Computed values

| Crystal | Space group | Case | Method | Remark | Result | measured |
|---|---|---|---|---|---|---|
| moganite (silica) | - | - | r2SCAN meta-GGA | - | average ε∞ 2.375; direction-averaged n(0) 1.541 | SiO2 (amorphous): electronic permittivity = 2.13; SiO2 (α-cristobalite): refractive index = 1.484 (single value) |
| monoclinic C3N2Nb6 | No. 12 | - | r²SCAN+SOC | - | formation energy -0.90 eV atom⁻¹ | - |
| cubic Ru3Ti | No. 221 | - | rSCAN | - | N(E) within ~0.2 eV of EF 1.096 states/eV per atom; average Fermi velocity 4.583 10⁵ m/s | - |
| hexagonal tantalum carbide (TaC) | No. 189 | - | r²SCAN+D3(BJ) | - | volume 12.0 Å3/atom | TaC (Fm-3m): volume = 11.04 Å³/atom (diffraction) |
| cubic Ag5Sc | No. 216 | - | SevenNet-0 (machine-learned potential) | - | modulus of rigidity (Hill average) 20.94 GPa; aggregate Young's modulus Y (VRH) 58.30 GPa; single-crystal elastic constant C11 105.9 GPa; single-crystal elastic constant C12 81.87 GPa; single-crystal elastic constant C44 30.40 GPa; Hill-averaged Poisson ratio 0.392 | - |
| cubic BaNb2O6Sr | No. 225 | external pressure of 5 GPa | DFT-LDA | - | N(E) within ~0.2 eV of EF 0.234 states/eV per atom | - |
| tetragonal ordered Sc0.2Ga0.8N | No. 87 | - | HSE06 hybrid DFT | - | theoretical electronic band gap 2.81 eV | - |
| orthorhombic ordered ZrTe0.5Se0.5 | No. 74 | - | rVV10 | - | formation energy -0.97 eV atom⁻¹ | - |
| rhombohedral AlAsInP | No. 160 | -1% (0001) biaxial strain | r2SCAN meta-GGA | - | volume 23.9 Å3/atom | - |
| orthorhombic As2MoTa | No. 44 | -2% (100) biaxial strain | rSCAN | - | N(E) within ~0.2 eV of EF 0.338 states/eV per atom; average Fermi velocity 4.969 10⁵ m/s; strain energy Es 13.54 meV/atom; average in-plane stress (tensile positive) -6.434 GPa | - |
| tetragonal Ag2I4S | No. 87 | - | WC | - | electron effective mass m* 0.51 m0 | - |
| monoclinic Al2As2Cs2S | No. 12 | external pressure of 2 GPa | DFT (PBEsol) | - | volume 27.0 Å3/atom | - |
| ZnInAsS | R3m | - | TASK | - | electron effective mass m* 0.14 m0 | - |
| HfTiAgCu | P4mm | - | mBEEF | - | N(E) within ~0.2 eV of EF 0.559 states/eV per atom; average Fermi velocity 4.162 10⁵ m/s | - |
| Zn3SSe2 | I-4m2 | +2.4% biaxial strain in the (001) plane, other dimensions held | r2SCAN meta-GGA | - | ⟨dNN⟩ 2.439 angstrom; minimum first-shell distance around S 2.399 angstrom; longest S–X distance (X = first-shell neighbor) 2.399 angstrom | - |
| monoclinic GeO8P2Sr | No. 12 | - | HSE06 hybrid DFT | - | theoretical electronic band gap 6.51 eV | - |
| orthorhombic CNNbRu | No. 38 | keeping the RuMoCN lattice | HISS | - | theoretical electronic band gap 0.00 eV | - |
| cubic BiIn4Sb3 | No. 215 | [001] axis strained uniaxially by +1.6% | optB88-vdW | - | volume 38.2 Å3/atom | - |
| hexagonal AgAuNa2Te2 | No. 187 | - | N12 | - | volume 26.4 Å3/atom | - |
| rhombohedral AgBiBr6Li2 | No. 146 | +2% (0001) biaxial strain | HSE12s | - | theoretical lowest direct bandgap 4.035 eV | - |
| Be4SeO7 | F-43m | on the lattice of Be4TeO7 | r2SCAN meta-GGA | - | ⟨dNN⟩ 1.658 angstrom; ⟨d⟩ from the Se site to its 6 NNs 1.851 angstrom | - |
| trigonal BiLaO6Ti | No. 149 | - | DFT (PBEsol) | - | modulus of rigidity (Hill average) 46.01 GPa; aggregate Young's modulus Y (VRH) 123.3 GPa; single-crystal elastic constant C11 223.9 GPa; single-crystal elastic constant C12 126.3 GPa; single-crystal elastic constant C13 89.86 GPa | - |
| tetragonal HfSn2 | No. 139 | - | HSE06 hybrid DFT | - | N(E) within ~0.2 eV of EF 0.745 states/eV per atom; average Fermi velocity 6.055 10⁵ m/s | - |
| orthorhombic Fe2Ni9V | No. 71 | - | DFT (PBEsol) | - | bulk modulus K 228 GPa | - |
| monoclinic GaPrSe2 | No. 6 | - | DFT (PBEsol) | - | formation energy -1.32 eV atom⁻¹ | - |
| orthorhombic ordered CaSe0.25Te0.75 | No. 65 | - | mBJ | - | hole effective mass (harmonic mean over directions) 0.450 m0 | - |
| monoclinic Pt2S7Sn2Te | No. 8 | - | HSEsol | - | theoretical lowest direct bandgap 1.447 eV | - |
| rhombohedral AlAs2B | No. 160 | [1-100] axis strained uniaxially by -1% | r2SCAN meta-GGA | - | minimum optical phonon frequency ω_min at the Γ point (imaginary modes negative) 95.31 cm⁻¹ | - |
| orthorhombic RuZr3 | No. 71 | - | optB88-vdW | - | N(E) within ~0.2 eV of EF 1.015 states/eV per atom; average Fermi velocity 3.498 10⁵ m/s | - |
| TiSn | P63/mmc | - | HSE06 hybrid DFT | without LO-TO splitting | top zone-centre optical mode 269 cm⁻¹ | - |
| Hf2PbSiO8 | Cmm2 | on the lattice of Hf2SnSiO8 | DFT (PBEsol) | - | theoretical electronic band gap 1.62 eV | - |
| SrB2SiS6 | P1 | - | vdW-DF3-opt1 | doubtful | electron effective mass m* 0.43 m0 | - |